{"formula": "ZrTc2", "sg": "P63/mmc", "case": "(10-13) surface", "xc": "r2SCAN meta-GGA", "specific surface energy [J/m2]": 2.60}
{"formula": "Sn2Te2Se", "sg": "R-3m", "xc": "DFT-LDA", "mean surface energy of the equilibrium morphology [J/m2]": 0.30, "surface area fraction of the dominant form on the equilibrium crystal shape [%]": 43, "flatness of the equilibrium crystal habit": 2.313, "elongation of the Wulff polyhedron": 1, "degree of sphericity of the equilibrium crystal habit": 0.82, "formation energy of a 5-nanometer particle [eV atom⁻¹]": -0.181}
{"formula": "tetragonal IrIn6", "sg": "P4/mmm", "case": "(1 0 1) surface", "xc": "r2SCAN meta-GGA", "vacuum work function [eV]": 4.06}
{"formula": "cubic Ni4CdSb12", "sg": "Im-3", "xc": "r2SCAN+rVV10", "ΔH_f [eV atom⁻¹]": -0.11}
{"formula": "orthorhombic MgCoGa", "sg": "Imma", "case": "(0 1 1) surface", "xc": "RPBE", "E_ads(H) from RPBE [eV]": -0.25}
{"formula": "hexagonal Zr2PSe2", "sg": "P63mc", "xc": "r2SCAN+D4", "ΔH_f [eV atom⁻¹]": -1.56}
{"formula": "tetragonal ordered Hf0.5Zr0.5C", "sg": "P4/mmm", "case": "W in dilute solid solution", "xc": "r2SCAN meta-GGA", "W solution energy E_sol [eV]": -0.21, "W dissolution enthalpy under solute-saturated conditions [eV]": 0.14, "relaxation volume of the W solute [Å³]": -7.3}
{"formula": "trigonal MgSnTeO6", "sg": "P-31c", "xc": "r2SCAN meta-GGA", "computed band-gap energy [eV]": 2.96}
{"formula": "Ag3SiTe4", "sg": "I-42m", "xc": "r2SCAN+rVV10", "ΔH_f [eV atom⁻¹]": -0.05}
{"formula": "rutile-type iridium oxide", "xc": "r2SCAN meta-GGA", "V/N [Å3/atom]": 10.6, "experiment": "volume 10.68 Å³/atom (diffraction)"}
{"formula": "orthorhombic NdMg5Ni", "sg": "Cmcm", "case": "(0 1 0) surface, no spin", "xc": "GGA-PBEsol", "vacuum work function [eV]": 3.27}
{"formula": "Li2Ga7", "sg": "Cm", "xc": "r2SCAN meta-GGA", "ΔH_f [eV atom⁻¹]": -0.23}
{"formula": "monoclinic Mg16Ge7Si8CN32", "sg": "Cm", "xc": "r2SCANh", "V/N [Å3/atom]": 10.8}
{"formula": "monoclinic SrCaGa4O8", "sg": "P21/c", "xc": "HSE06 hybrid DFT", "net magnetic moment μ [μB per atom]": 0.00}
{"formula": "rhombohedral Mo31PO48", "sg": "R3", "xc": "r2SCAN+U", "maximum local magnetic moment [μB]": 1.76, "volume magnetization μ_0M [T]": 0.04}
{"formula": "cubic ordered Hf0.25Ti0.75N", "sg": "Pm-3m", "xc": "r2SCAN-L", "net magnetic moment μ [μB per atom]": 0.00}